DFT-PBE predicts that a neutral O vacancy (site 2 of 5) in Bi2Se3O10 [C2/c] (30-atom cell) has a mean outward shift of the defect site's first shell of neighbours of -0.261 Å and a largest shift of a host atom of 0.446 Å. DFT-PBEsol predicts that NaLi5 [P-62m] has a bulk modulus of 12 GPa. DFT-PBEsol gives intermetallic MnCo(110) [Pm-3m, no. 221] (6.0 Å film) a density of states within about 0.2 eV of the Fermi level of 1.222 states/eV per atom, a spin polarisation near the Fermi level of 26.33 % and a largest spin moment on one atom of 3.034 μB. DFT-PBE predicts that the point defect V_Cu⁰ (site 4 of 4) in indium copper oxide InCu7O4 [P2/m, no. 10] (24-atom cell, from the pure elements) has a defect formation energy of 0.06 eV. DFT-PBE predicts that the (10-11) surface of palladium cobalt silicide PdCo2Si6 [P-3m1, no. 164] (12.4 Å film) (remark: doubtful: it includes the strain energy of another functional's geometry) has a surface energy of 1.15 J/m². In experiments on BN (hexagonal (h-BN), P63/mmc), the smallest direct gap is 6.4 eV (film, 300 K, photocurrent spectroscopy). DFT-r2SCAN predicts that an ultrathin sheet of boron nitride (BN) [Fmm2, no. 42] (2 layers) has a theoretical smallest direct gap of 4.994 eV. DFT-r2SCAN gives Zr substituting for Hf in Hf2AuAl3 [R-3m] (25% Zr) a density of states within about 0.4 eV of the Fermi level of 0.584 states/eV per atom. When SrH2 (Pnma) is measured, the volume is 14.93 Å³/atom (293 K, diffraction). SevenNet-l3i5 (machine-learned potential) gives cotunnite-type strontium hydride a volume of 14.9 Å³ per atom. rVV10 gives an ultrathin sheet of vanadium nickel telluride VNi3Te8 [C2/m, no. 12] (1 layer) a theoretical band gap of 0.00 eV. DFT-r2SCAN predicts that the scandium indium gallium nitride Sc2InGaN4 [P2_1/m, no. 11] (remark: doubtful: it includes the strain energy of another functional's geometry) has an energy of formation of -1.06 eV per atom. r2SCAN+rVV10 gives Ag3Cu3In2 [Pmm2] a density of states within about 0.4 eV of the Fermi level of 0.286 states/eV per atom. In the lab, InP (F-43m) shows a volume of 25.03 Å³/atom (diffraction). CHGNet 0.3.0 (machine-learned potential) gives indium phosphide (InP) a volume of 26.4 Å³ per atom. PET-OMat-S (machine-learned potential) gives the point defect Sn_S⁰ (site 2 of 5) in Zr2Sn2S7Se [Cm, no. 8] (24-atom cell, from the pure elements) a defect formation energy of 0.36 eV. PET-OMat-S+D3(BJ) (machine-learned potential) predicts that the point defect Te_Se (site 1 of 3) in HfSn4S7Se3 [P1, no. 1] (1 in 6) has a substitution energy of 0.56 eV. DFT-PBE gives SnSiGe2(11-20) [P3m1, no. 156] (6.1 Å film, hydrogen-capped) a theoretical band gap of 1.87 eV. DFT (LDA) predicts that the lead hafnium zirconium sulfide Pb2HfZrS6 [Pmc2_1, no. 26] has a volume of 22.1 Å³ per atom. DFT (LDA) predicts that the titanium chromium carbide TiCrC2 [R-3m, no. 166] has a density of states within about 0.2 eV of the Fermi level of 0.482 states/eV per atom and a mean Fermi velocity of 2.873 10⁵ m/s. DFT-PBE predicts that B2 MgAu(110) [Pm-3m, no. 221] (11.5 Å film) has a density of states within about 0.2 eV of the Fermi level of 0.348 states/eV per atom. PBE+D3(BJ) predicts that the (11-20) surface of CuPt-ordered InGaSb2 [R3m] (4.5 Å film) has an electron affinity of 3.86 eV. DFT-PBEsol gives the point defect Ti_W in ditungsten boride (W2B) [I4/mcm, no. 140] (1 in 16) a density of states within about 0.4 eV of the Fermi level of 0.521 states/eV per atom. DFT-PBE predicts that the potassium silver indium selenide KAgIn2Se4 [I-4, no. 82] has an elastic Debye temperature of 116.2 K. Stillinger-Weber (force field) gives Zn2Cd3S3Se2 [Cm, no. 8] a bulk modulus of 65 GPa. DFT-PBE predicts that rock-salt lanthanum antimonide(001) [Fm-3m, no. 225] (16.4 Å film) has a work function of 3.83 eV. DFT-PBEsol predicts that the point defect P_Ge (site 1 of 3) in SiGe [P3m1, no. 156] (1 in 12) (remark: doubtful) has a substitution energy of 0.20 eV.